DFT results

Crystal & Symmetry & System & Method & Remark & Result & expt. \\
\hline
SnAs₂Te₄ & R3̄m, rhombohedral & - & r2SCAN+rVV10 & - & E_f -0.1 eV per atom & - \\
LaThCo4B4 & F222 & (110) surface, no spin & r2SCAN & - & surface energy per unit area 1.7 J/m2 & - \\
Ba2Si(BF4)2F6 & P1 & - & r2SCAN & - & bulk modulus 44 GPa & - \\
CaLa₂IrO₆ & C2/m, monoclinic & - & r2SCAN & - & μ_0M_s 0.00 T; FM stabilisation energy against the most favourable competing order -5 meV per magnetic atom & - \\
Cs₅Ca₁₀Br₂Cl₂F₂₁ & Cmcm, orthorhombic & - & r2SCAN & - & E_f -3.7 eV per atom & - \\
CuAgC & P6₃/mmc, hexagonal & - & r2SCAN & - & magnetic moment 0.0 μB/atom & - \\
double perovskite LiLa₂TaO₆ & - & - & r2SCAN & - & V/N 13 Å³ per atom & - \\
(001)-oriented NaInSnO₄ surface & Pmc2₁, orthorhombic & - & r2SCAN & may be polar & surface energy per unit area 1.1 J/m2 & - \\
FeSiP & P4/nmm, tetragonal & - & r2SCAN & - & V/N 12 Å³ per atom & - \\
ZrNb₂O₅ & P2₁/c, monoclinic & - & r2SCAN+rVV10 & - & calculated band gap 0.0 eV & - \\
Nb₂S₅ & P2₁/m, monoclinic & - & r2SCAN+rVV10 & - & crystallographic density Dx 4.22 g cm⁻³; formation energy ΔEcp relative to the most competing phases 17 meV/atom; cohesive energy 5.20 eV per atom; DOS at the Fermi level 0.23 per eV per atom & - \\
LaRuF₇ & P1̄, triclinic & - & r2SCAN+rVV10 & - & crystallographic density Dx 5.02 g cm⁻³; formation energy ΔEcp relative to the most competing phases 8 meV/atom; cohesive energy 5.00 eV per atom & - \\
Mn4IrPd3 & I4mm & - & r2SCAN & - & bulk modulus 142 GPa & - \\
Au₅SbS₄ & P1̄, triclinic & - & r2SCAN+rVV10 & - & E_f -0.1 eV per atom & - \\
Zn₂BeN₂ & P6₃/mmc, hexagonal & - & r2SCAN & - & calculated band gap 0.0 eV & - \\
zinc-blende cobaltous oxide & F4̄3m, cubic & - & r2SCAN+U & - & V/N 12 Å³ per atom & CoO (Fm-3m): volume = 9.71 Å³/atom (diffraction) \\